Simulation summary

Q: What does PBEsol give for Pd2Ni6Ge7Si (Pm) (-1% biaxial strain in the (001) plane)?
A: The V/N is 13.5 Å^3/atom.

Task: estimate the SevenNet-l3i5 (machine-learned potential) result for Ba2TaTiO6 (Fm-3m).
Answer: V/N 13.7 Å^3/atom

Task: estimate the MACE-MPA-0 (machine-learned potential) result for KAu$_5$ (P6/mmm).
Answer: V/N 22.3 Å^3/atom
In the lab, it shows a volume of 20.75 Å³/atom (diffraction).

Task: estimate the PBE result for CaCN$_2$ (R-3m).
Answer: V/N 14.9 Å^3/atom
When CaCN2 (R-3m) is measured, the volume is 14.54 Å³/atom (diffraction).

Q: What does GFN1-xTB (tight binding) give for 2H-SiC (P6$_3$mc)?
A: The V/N is 11.3 Å^3/atom.
As measured, it has a volume of 10.34 Å³/atom (diffraction).

Q: What does vdW-DF give for Sr2SnRuO6 (I4/m)?
A: The V/N is 13.8 Å^3/atom.

Task: estimate the MACE-MPA-0 (machine-learned potential) result for TcN (Pm-3m) (at 6 GPa).
Answer: V/N 10.8 Å^3/atom

Task: estimate the r²SCAN result for GaSnC$_2$ (R-3m) (under 7.5 GPa pressure).
Answer: V/N 11.4 Å^3/atom